Calculated properties

When C15 CaIr$_2$ is calculated with r2SCAN+rVV10, the average volume per atom is 18 Å³/atom.
When CaAuZn in Pnma is calculated with BEEF-vdW, the average volume per atom is 23 Å³/atom.
We ran r²SCAN on SrIBrF in I4/mmm and found that its average volume per atom is 33 Å³/atom.
When KC$_8$ (potassium graphite) in P6/mmm is calculated with PBEsol, the average volume per atom is 12 Å³/atom.
We ran r²SCAN on the lanthanum nickel iodide La$_2$Ni$_2$I in C2/m and found that its average volume per atom is 26 Å³/atom.
When ScO(OH) in Cmc21 is calculated with r2SCAN+rVV10, the average volume per atom is 10 Å³/atom.
When the calcium rhodium silicide CaRh$_4$Si$_6$ in P$\bar{6}$m2 is calculated with r²SCAN, the average volume per atom is 15 Å³/atom.
When ZnCl$_2$ (zinc dichloride) in I$\bar{4}$2d is calculated with r²SCAN, the average volume per atom is 26 Å³/atom. In experiments on ZnCl2 (P21/c), the volume is 25.10 Å³/atom (diffraction).
When the lithium titanium phosphide Li$_5$TiP$_3$ in Imm2 is calculated with r2SCAN+rVV10, the average volume per atom is 17 Å³/atom.
When the lithium beryllium aluminum sulfide LiBe$_2$AlS$_4$ in I$\bar{4}$2m is calculated with r²SCAN, the average volume per atom is 17 Å³/atom.
When BiP (bismuth phosphide) in Cmc2$_1$ is calculated with r²SCAN, the average volume per atom is 28 Å³/atom.
We ran r²SCAN on the cesium silver chloride Cs$_2$AgCl in P4/mmm and found that its average volume per atom is 39 Å³/atom.
When the sodium nickel hydride NaNiH$_2$ in P4/mmm is calculated with r²SCAN, the average volume per atom is 10 Å³/atom.
We ran r²SCAN on the sodium cadmium fluoride NaCdF$_3$ in R$\bar{3}$ and found that its average volume per atom is 15 Å³/atom.
We ran r2SCAN+rVV10 on LaSbO$_2$I$_2$ in Cm and found that its average volume per atom is 26 Å³/atom.
When the indium gallium sulfide InGaS in P$\bar{3}$m1 is calculated with r2SCAN+rVV10, the average volume per atom is 23 Å³/atom.